[N12] PtPbF6 (space group R-3), on the lattice of PdPbF6: calculated Eg^dir = 2.481 eV
[MS-B86bl] Ag₂Au₂BaCa (space group P-3m1), at 4 gigapascals: volume per atom = 24.2 A^3/atom
[HISS] Mg₃Si₂ (space group P4/mbm): calculated band gap = 0.00 eV
[PET-MAD-S 1.6 (machine-learned potential)] CuTiW (space group P4/nmm) (remark: without LO-TO splitting): top zone-centre optical mode = 270 cm-1
[SCAN] Ca2Zn3CdSe2Te4 (space group C2) (remark: doubtful: it includes the strain energy of another functional's geometry): formation energy = -0.89 eV per atom
[DFT-PBEsol] BeMg₄Se₃Te₂ (space group Imm2): Debye characteristic temperature from elastic data = 230.8 K
[hybrid DFT (HSE06)] O₁₁SbScTi₄ (space group Cm): volume per atom = 11.9 A^3/atom
[DFT (r2SCAN)] Ba2V2Se2OF2 (space group I4/mmm), +1.5% uniaxial strain along [100], other dimensions held (remark: not the ground state): maximum site-projected spin moment = 2.384 Bohr magnetons, energy difference ΔE with respect to the unstrained lattice = 2.024 meV atom⁻¹, stress along the uniaxial loading direction (positive for tension) = 2.192 GPa
[PET-OMAD-S (machine-learned potential)] Br₆LuRbZn (space group P312): volume per atom = 34.4 A^3/atom
[DFT-PBEsol] Sr3Ga2As4 (space group C2/m): Ga-site bond length averaged over the 4 nearest neighbours = 2.547 Å
[DFT (r2SCAN)] F₄O₂OsRb₂ (space group C2/m), sheared by +1.5% between the [010] and [100] axes (remark: without LO-TO splitting): top zone-centre optical mode = 955 cm-1
[GAM] MoPbO4 (space group P213): volume per atom = 18.2 A^3/atom [measured: MoPbO4 (I41/a): volume 14.88 Å³/atom (diffraction)]